Computed values

compound	symmetry	theory	mean atomic volume [A^3/atom]	measured
SrMg3In2	C2/m, No. 12	DFT-r2SCAN	28	-
C9H8INO2S	P-1, No. 2	r2SCAN+rVV10	12	volume 12.69 Å³/atom (298 K, diffraction)
Tl2Ce2TiS6	C2/m, No. 12	r2SCAN+rVV10	27	-
Ba4Cu3SnO9	Pm-3n, No. 223	r2SCAN+U	15	-
CaAgRhF6	P42nm, No. 102	DFT-r2SCAN	15	-
Li2SnSe3·7H2O	P-1, No. 2	r2SCAN+rVV10	12	-
Mg6PdBi3	P21/m, No. 11	r2SCAN+rVV10	26	-
BaScPd2	P4/mmm, No. 123	DFT-r2SCAN	23	-
K2Cu3RhF12	C2	DFT-r2SCAN	15	-
Mg6Pd2Cu	P-3m1, No. 164	DFT-r2SCAN	17	-
MgSbS2Cl	C2/m, No. 12	r2SCAN+rVV10	22	-
Sc2ZrCu3	Cmmm	DFT-r2SCAN	17	-
Ag3Bi3ZrSe8	R-3m	r2SCAN+rVV10	26	-
La6AlGe2	Immm	DFT-r2SCAN	31	-
Mn3Pt12Ag	P4/mmm	DFT-r2SCAN	15	-
TiIBr2	Amm2, No. 38	r2SCAN+U+rVV10	32	-
Ba2AlPuS5	Cmc21, No. 36	r2SCAN+rVV10	26	-
Mg4Pt2Cu	R-3m	DFT-r2SCAN	17	-
Cs2FeSe2	Ibam, No. 72	r2SCAN+rVV10	34	-
TiCoSn	Pnma, No. 62	DFT-r2SCAN	17	TiCoSn (F-43m): volume 18.08 Å³/atom (diffraction)
NaUI6	C2	r2SCAN+U	45	-
CaMnPdGe2	I-4m2, No. 119	DFT-r2SCAN	19	-
K2InNpBr8	P2/m, No. 10	r2SCAN+rVV10	36	-
Ti2CrFeIr2Al2	P-4m2	DFT-r2SCAN	14	-